VNpRbBr6 [P-31c, #163] | HSE | calculated least direct gap 3.77 eV
Cd2PbCs3F9 [P-3m1, #164] | HSE | calculated least direct gap 5.83 eV | calculated band gap with spin-orbit coupling 4.67 eV | calculated least direct gap with spin-orbit coupling 5.56 eV
ZnCdK2As2 [Ibam, #72] | HSE | calculated least direct gap 1.10 eV | calculated band gap with spin-orbit coupling 1.02 eV
Ag2K3CsP2 [Pm, #6] | HSE | calculated least direct gap 1.74 eV | calculated band gap with spin-orbit coupling 1.73 eV
Fe6O7F5 [C2, #5] | HSE | calculated least direct gap 2.03 eV
elpasolite HoNaRb2F6 | HSE (remark: 4f levels left out) | calculated least direct gap 8.85 eV
Pb3BaCl8 [I4/mmm, #139] | r²SCAN+rVV10 | calculated least direct gap 4.01 eV | calculated band gap with spin-orbit coupling 3.20 eV
RuAcRa2O6 [C2/m, #12] | HSE | calculated least direct gap 2.59 eV
NpAcNa2O6 [P21/c, #14] | HSE | calculated least direct gap 3.12 eV | calculated band gap with spin-orbit coupling 2.57 eV | calculated least direct gap with spin-orbit coupling 2.62 eV
C8H6N2O4 [C2221, #20] | r²SCAN+rVV10 | calculated least direct gap 2.90 eV
KSr(CO3)F [P-6m2] | GW (G0W0 from r²SCAN) | calculated least direct gap 7.57 eV | quasiparticle weight at valence top 0.81 | quasiparticle weight at conduction bottom 0.89 | calculated band gap with spin-orbit coupling 7.57 eV | calculated least direct gap with spin-orbit coupling 7.57 eV; vs expt.: optical gap 6.36 eV (single crystal, UV transmission cut-off wavelength)
SnBa2Rb4P4 [Cc, #9] | HSE | calculated least direct gap 1.39 eV | calculated band gap with spin-orbit coupling 1.39 eV | calculated least direct gap with spin-orbit coupling 1.39 eV
V2RbCs3Br9 [C2/m, #12] | r²SCAN+U+rVV10 | calculated least direct gap 0.14 eV
Cu2LuDyO2Se2 [P4mm, #99] | HSE (remark: 4f levels left out) | calculated least direct gap 2.28 eV
C31H16BF13N2 [P1, #1] | HSE | calculated least direct gap 2.04 eV | calculated band gap with spin-orbit coupling 2.04 eV
K2SnCl4·H2O [Pnma, #62] | r²SCAN | calculated least direct gap 4.19 eV | calculated band gap with spin-orbit coupling 4.09 eV